Computed values

With r2SCAN meta-GGA, we obtain for ordered Sr₀.₂₅Ca₀.₇₅ClBr (space group No. 8) a crystallographic density Dx of 3.135 g/cc, an average nearest-neighbour interatomic distance of 2.854 angstrom, a unit cell dimension a of 11.46 angstrom, a unit-cell parameter b of 8.835 angstrom, a unit-cell edge length c of 7.806 angstrom and an angle β between the conventional lattice vectors a and c of 116.2 degrees.

With r2SCAN meta-GGA, we obtain for ordered Ba₀.₅Ca₀.₅Te (space group No. 160) (lattice fixed to that of BaSrTe₂) a lowest zone-center optical phonon frequency (negative if imaginary) of 64.28 cm^-1, an average ε∞ of 5.460, an isotropically averaged refractive index n(λ → ∞) of 2.337 and a refractive index difference ne − no of 0.112.

With PET-OMat-S (machine-learned potential), we obtain for As₂In₅N₃ (space group No. 166) an enthalpy of formation of 0.28 eV atom⁻¹.

Calculations on the Ta-Ru compound Ta₂Ru₃ (space group No. 69) with optB88-vdW yield a volume per atom of 15.9 Å³/atom.

With MACE-MPA-0 (machine-learned potential), we obtain for MnFeCoSn (space group Pmmm) (on the lattice of MnCoRuSn) a lowest zone-center optical phonon frequency (negative if imaginary) of 106.8 cm^-1.

Calculations on 3C-carborundum with PET-OMAD-S (machine-learned potential) yield a volume per atom of 10.3 Å³/atom. Measurements on it find a volume of 10.35 Å³/atom (diffraction).

With HSE06 hybrid DFT, we obtain for ordered Cd₀.₅Hg₀.₅Be₂S₃ (space group No. 156) a computed Eg (direct) of 1.512 eV.

Calculations on ordered Sn₀.₅Si₀.₅O₂ (space group No. 30) with rigid-ion Morse (force field) (remark: without LO-TO splitting) yield a maximum zone-center phonon frequency (no LO-TO splitting) of 957 cm^-1.

Calculations on lanthanum palladium silicide (LaPdSi) (space group No. 187) (uniaxial strain ε = -2.4% along [11̄00]) with r2SCAN meta-GGA (remark: without LO-TO splitting) yield a maximum zone-center phonon frequency (no LO-TO splitting) of 313 cm^-1.

With r2SCAN+D3(BJ), we obtain for CNbSe₂Ta (space group No. 156) a unit cell dimension a of 3.317 angstrom, a unit-cell edge length c of 9.013 angstrom, a crystallographic density Dx of 8.579 g/cc and an average nearest-neighbour interatomic distance of 2.384 angstrom.

With B3PW91, we obtain for cesium gallium telluride (CsGaTe₂) (space group No. 5) a computed band gap of 2.67 eV.

With DFT (PBEsol), we obtain for BrCs₂I₃Pb (space group No. 71) (under biaxial strain of +0.8% in the (001) plane) (remark: without LO-TO splitting) a maximum zone-center phonon frequency (no LO-TO splitting) of 99 cm^-1.

With DFT (PBEsol), we obtain for gallium aluminum bismuth arsenide (Ga₃AlBi₃As) (space group No. 6) a lowest zone-center optical phonon frequency (negative if imaginary) of 24.73 cm^-1.

With OFR2, we obtain for the W-Ni-Al compound W₂NiAl₃ (space group No. 166) (uniaxial strain ε = -1.5% along [0001]) a density of states within about 0.2 eV of the Fermi energy of 0.400 states/eV per atom, a strain energy of 4.260 meV atom⁻¹ and a uniaxial stress (tension positive) of -6.638 GPa.

With r2SCAN+rVV10, we obtain for ordered Sn₀.₁Ge₀.₃Si₀.₆ (space group No. 44) ((100) biaxial strain, ε∥ = +3%, ε⊥ = 0) a strain energy of 24.43 meV atom⁻¹ and a half-trace of the in-plane stress tensor (compression negative) of 5.562 GPa.

Calculations on As₃B₂In₃P₂ (space group No. 160) with DFT (PBEsol) yield an elastic tensor component C44 of 31.11 GPa, an isotropic Poisson ratio (VRH) of 0.308, an estimated Vickers hardness (empirical correlation) of 4.862 GPa, a longitudinal sound velocity vl (polycrystalline) of 4.740 km s⁻¹, a transverse wave speed cT in a polycrystalline solid of 2.498 km s⁻¹ and a Debye temperature from elastic constants of 301.4 K.

Calculations on m-zirconium oxide (pressure: 10 GPa) with WC yield a volume per atom of 10.9 Å³/atom. Experimentally, ZrO2 (P21/c) at ambient pressure has a volume of 11.73 Å³/atom (298 K, diffraction).

With PET-OMAD-S (machine-learned potential), we obtain for modified-fluorite ruthenium oxide (remark: without LO-TO splitting) a maximum zone-center phonon frequency (no LO-TO splitting) of 618 cm^-1. In experiments on RuO2 (rutile, P42/mnm), the highest zone-centre phonon is 716 cm⁻¹ (single crystal, B2g, highest of Raman-active modes only, Raman scattering).

Calculations on ordered InP₀.₂₅Sb₀.₇₅ (space group No. 115) with PET-OMat-S+D3(BJ) (machine-learned potential) yield a lowest zone-center optical phonon frequency (negative if imaginary) of 28.27 cm^-1, a mean phonon thermal conductivity κph at a temperature of 300 K of 7.318 W/mK, a κL perpendicular to c at 300 K of 7.868 W/mK, a lattice contribution to the c-axis thermal conductivity at 300 K of 6.217 W/mK and a κl,avg (300 K, no isotope scattering) of 7.351 W/mK.

With r2SCAN meta-GGA, we obtain for LaLuCu2O2Te2 (space group P4mm) a computed band gap of 1.43 eV.

With HSE06 hybrid DFT, we obtain for La2Ge2Te (space group R-3m) a compression modulus of 62 GPa.

Calculations on hexagonal-diamond germanium with rSCAN yield a volume per atom of 22.9 Å³/atom. In experiments on Ge (Fd-3m), the volume is 22.64 Å³/atom (298 K, diffraction).

With r2SCAN meta-GGA, we obtain for CSi₇Sn₂ (space group No. 160) (under biaxial strain of +0.75% in the (0001) plane) a relative change in the (0001) interplanar spacing of -0.299 %.

With BLYP, we obtain for aluminum vanadium germanide (AlVGe) (space group No. 129) a density of states within about 0.2 eV of the Fermi energy of 0.772 states/eV per atom.